Crystal	Space group	Case	Method	Cell volume per atom [Å^3/atom]	experimental value
V5GeSi2	I4/mcm, No. 140	-	GGA-PBEsol	13.1	-
La4C	Pm-3m	-	r²SCAN	31.1	-
WZr5	P-6m2, No. 187	-	r²SCAN+rVV10	22.1	-
FeReSi	Pm, No. 6	-	r²SCAN	12.8	-
Nb8Ca8O24N	Pm, No. 6	no spin	r²SCAN	12.0	-
ZnBe7Si8As4P12	P1, No. 1	-	HSE06	17.4	-
Al3Se4	R-3m, No. 166	-	r²SCAN+rVV10	21.1	-
InCsTe	Pnma, No. 62	-	r²SCAN+rVV10	41.7	-
Sb3TeI4Cl3	P3m1, No. 156	-	vdW-DF3-opt2	36.2	-
Ge5Te6	C2/m	-	r²SCAN	28.0	-
InMo6S8	R-3	-	r²SCAN	18.6	-
α-VAgO3	C2/c, No. 15	no spin	r²SCAN	14.4	VAgO3 (C2/c): volume = 14.08 Å³/atom (diffraction)
ZnCuAgSiTe4	I-4, No. 82	-	HSE06+D3	26.9	-
AlY3O6	Cmc21, No. 36	-	HSE06	13.0	-
PtNiO2	R-3m, No. 166	-	r²SCAN	10.6	-
TaNaN2	R-3m, No. 166	-	r²SCAN	11.9	-